WAsBr, two-dimensional crystal, in-plane εxx = εyy = +0.5%
functional: r²SCAN
remark: without LO-TO splitting
highest zone-center phonon frequency: 278 cm⁻¹

RhSi (rhodium silicide) in P2₁/c, biaxial ε∥ = -1%, (100) plane
functional: GGA-PBE
lattice constant a: 4.654 Å
lattice constant b: 4.561 Å
lattice constant c: 5.580 Å
density: 8.099 g/cm³
mean distance to the nearest neighbour: 2.408 Å
shortest distance from Si to its first shell of neighbours: 2.408 Å
experimental value: RhSi (P21/c): a = 4.588, b = 4.568, c = 5.535 Å (on the paper's own axes); unstrained RhSi (cubic, P213): density 8.513 g/cm³